At the DFT (r2SCAN) level, Sc2TeO6 in P321 shows a calculated least direct gap of 3.83 eV.
According to hybrid DFT (HSE06), Ca3Cu4WO8 in R-3m has a calculated least direct gap of 2.35 eV, a calculated band gap with spin-orbit coupling of 2.16 eV, a density of 4.91 g/cm³ and an energy above competing phases of 84 meV/atom.
At the hybrid DFT (HSE06) level, KNbTeO6 in P41 shows a calculated least direct gap of 3.79 eV.
According to DFT (r2SCAN), Cs2NaLuH6 in Fm-3m has a calculated least direct gap of 3.55 eV.
At the HSE06+D3 level, Rb2LiAgTeS in P2/m shows a calculated least direct gap of 2.58 eV, a calculated band gap with spin-orbit coupling of 2.38 eV, a density of 4.65 g/cm³ and an energy above competing phases of 69 meV/atom.
According to hybrid DFT (HSE06), CuBe2AlTe4 in I-4 has a calculated least direct gap of 2.40 eV.
According to hybrid DFT (HSE06), NaLi2Tl3Cu2In2S10 in C2 has a calculated least direct gap of 1.13 eV and a calculated band gap with spin-orbit coupling of 1.15 eV.
At the hybrid DFT (HSE06) level, MgTiO2 in P-6m2 shows a calculated least direct gap of 2.15 eV.
At the hybrid DFT (HSE06) level, LiPaO3 in R-3c shows a calculated least direct gap of 5.27 eV.
According to hybrid DFT (HSE06), KSr2Y2Ge2O8(AsO4) in P21/m has a calculated least direct gap of 4.76 eV, a calculated band gap with spin-orbit coupling of 4.76 eV, a density of 4.19 g/cm³ and an energy above competing phases of 120 meV/atom.
According to hybrid DFT (HSE06), YAG (YAG) has a calculated least direct gap of 6.25 eV. When it is measured, the band gap is 6.6 eV (garnet).
At the DFT (r2SCAN) level, LiBe2BO4 in Pnma shows a calculated least direct gap of 8.51 eV.
According to PBE0, AlIrTa2O8 in Cmm2 has a calculated least direct gap of 3.80 eV, a density of 9.16 g/cm³ and an energy above competing phases of 21 meV/atom.
According to hybrid DFT (HSE06), CsNbTeO6 in P4122 has a calculated least direct gap of 3.85 eV, a density of 5.45 g/cm³ and an energy above competing phases of -84 meV/atom.
At the hybrid DFT (HSE06) level, half-Heusler ZrPtSn shows a calculated least direct gap of 2.16 eV and a calculated band gap with spin-orbit coupling of 1.18 eV.
According to hybrid DFT (HSE06), BaSi2O5 (barium disilicate) in Cmce has a calculated least direct gap of 5.90 eV.
At the hybrid DFT (HSE06) level, Li2MgNi3O8 in P4332 shows a calculated least direct gap of 3.14 eV.
According to hybrid DFT (HSE06), BaOsF6 in R-3 has a calculated least direct gap of 2.29 eV and a calculated band gap with spin-orbit coupling of 1.96 eV.
At the hybrid DFT (HSE06) level, ordered In0.2Al0.8N in Cc shows a calculated least direct gap of 4.13 eV, a calculated band gap with spin-orbit coupling of 4.13 eV, a density of 4.32 g/cm³ and an energy above competing phases of 46 meV/atom. Measurements on In0.2Al0.8N (alloy, P63mc) find a band gap of 4.24 eV (film, along c, 300 K, spectroscopic ellipsometry).
According to hybrid DFT (HSE06), BiVO4 (bismuth vanadate) in P-4 has a calculated least direct gap of 3.30 eV.
According to r2SCANh, Sr5Ge2Te2 in Cmce has a calculated least direct gap of 1.53 eV, a calculated band gap with spin-orbit coupling of 1.50 eV, a density of 4.67 g/cm³ and an energy above competing phases of -19 meV/atom.
According to hybrid DFT (HSE06), ordered GaTe0.5Se0.5 in R3m has a calculated least direct gap of 1.24 eV and a calculated band gap with spin-orbit coupling of 1.15 eV. Experimentally, GaTe0.5Se0.5 (alloy, monoclinic, C2/m) has a band gap of 1.8 eV (nanostructure, photoluminescence).
At the hybrid DFT (HSE06) level, Li10Mg3Zn7N10 in Pmn21 shows a calculated least direct gap of 2.02 eV.
According to hybrid DFT (HSE06), GdBS3 in Pna21 has a calculated least direct gap of 3.40 eV.
At the hybrid DFT (HSE06) level, Os2TiSn in Fm-3m shows a calculated least direct gap of 1.36 eV and a calculated band gap with spin-orbit coupling of 0.68 eV.
According to DFT (r2SCAN), Zn4AlAsS4 in Cmc21 has a calculated least direct gap of 2.06 eV.
At the hybrid DFT (HSE06) level, V3(PO4)2 (vanadium(II) phosphate) in P4332 shows a calculated least direct gap of 3.81 eV, a density of 4.23 g/cm³ and an energy above competing phases of 50 meV/atom.
According to hybrid DFT (HSE06), ZnIn2TiN4 in Pmn21 has a calculated least direct gap of 3.10 eV, a calculated band gap with spin-orbit coupling of 2.74 eV, a density of 6.06 g/cm³ and an energy above competing phases of 57 meV/atom.
According to hybrid DFT (HSE06), Cu3Ga3Si5P8S4 in C2 has a calculated least direct gap of 2.03 eV, a density of 3.50 g/cm³ and an energy above competing phases of 15 meV/atom.
According to hybrid DFT (HSE06), NaGdCl4 in P-1 has a calculated least direct gap of 5.72 eV.
According to hybrid DFT (HSE06), AgPN2 in I-42d has a calculated least direct gap of 4.17 eV, a calculated band gap with spin-orbit coupling of 3.31 eV, a density of 6.30 g/cm³ and an energy above competing phases of 144 meV/atom.
At the hybrid DFT (HSE06) level, BaBON in P21/c shows a calculated least direct gap of 4.05 eV, a calculated band gap with spin-orbit coupling of 4.05 eV, a density of 4.96 g/cm³ and an energy above competing phases of -45 meV/atom.